Experiment gives SnS0.75Se0.25 (alloy, orthorhombic, Pnma) a smallest direct gap of 1.2 eV (film, UV-Vis transmission). According to hybrid DFT (HSE06), ordered SnS0.75Se0.25 [Amm2, #38] has a calculated band gap of 0.6 eV.
According to DFT (r2SCAN), Ba2TiOS3 [Immm, #71] (in the Ba2HfOS3 lattice) has an elastic Debye temperature of 312.9 K.
At the DFT (r2SCAN) level, NiPd2Sn4 [Cm, #8] (-4.5% biaxial strain parallel to (010)) shows a volume of 19 Å³ per atom.
At the PET-OMat-S (machine-learned potential) level, Mg2HgZnS4 [R3m, #160] (ordered, space group R3m, 30% unlike pairs) shows a formation energy of -0.9 eV per atom.
According to DFT (r2SCAN), Ag2VCl5Br [I4mm, #107] has a density of 3.294 g/cm³, a mean distance to the nearest neighbour of 2.403 Å, a lattice constant a of 7.283 Å, a lattice constant c of 9.956 Å and a mean distance from the Ag site to its 12 nearest neighbours of 3.647 Å.
According to SevenNet-0 (machine-learned potential), Sr2HfSnO6 [C2/m, #12] (at a pressure of 10 GPa) has a volume of 13 Å³ per atom.
According to DFT (PBEsol), Mo2Ge [P-31m] (remark: doubtful: it relaxed to a cell whose proportions differ from the given one's by over 8%) has a density of states within about 0.2 eV of the Fermi level of 0.598 states/eV per atom.
According to DFT (LDA), Nb4Ag [I4/m] (remark: doubtful: it includes the strain energy of another functional's geometry) has a formation energy of 0.2 eV per atom.
At the DFT (PBEsol) level, MoCo2Al [Fm-3m, #225] (udud magnetic order) shows a mean distance to the nearest neighbour of 2.518 Å.
At the DFT (PBEsol) level, MgIrSn2 [Cmcm, #63] (+3% axial strain along [001] at fixed cross-section) shows a density of states within about 0.2 eV of the Fermi level of 0.299 states/eV per atom, an energy relative to the unstrained cell of 9.378 meV/atom and a uniaxial stress, positive in tension of 4.927 GPa.
According to DFT (PBEsol), ordered LaP0.8Sb0.2 [C2/m, #12] (-1% biaxial strain parallel to (001)) has a volume of 28 Å³ per atom.
According to DFT (PBEsol), NaZnCdInS4 [P1] (P1 order with 60% unlike pairs) (remark: doubtful: it relaxed to a cell whose proportions differ from the given one's by over 8%) has an energy relative to the Cm order of 11.34 meV/atom.
According to DFT (r2SCAN), Pd12Sn3Sb [Fmm2, #42] has a density of states within about 0.4 eV of the Fermi level of 0.406 states/eV per atom.
According to r2SCAN+D3(BJ), C6H18B3Cl6N3Ge3 [R3c, #161] (in the C6H18B3Cl6N3Si3 lattice) has an elastic constant C33 of 19.81 GPa, an elastic constant C44 of 5.28 GPa and a Poisson's ratio (Hill average) of 0.280.
According to DFT (r2SCAN), CaFe2BiO6 [R3, #146] (non-spin-polarized) has a density of states within about 0.2 eV of the Fermi level of 1.290 states/eV per atom and an energy relative to the ferromagnetic start of 1199 meV per Fe atom.
At the hybrid DFT (HSE06) level, manganese fluorotitanate [P-1, #2] shows a largest spin moment on one atom of 4.430 μB.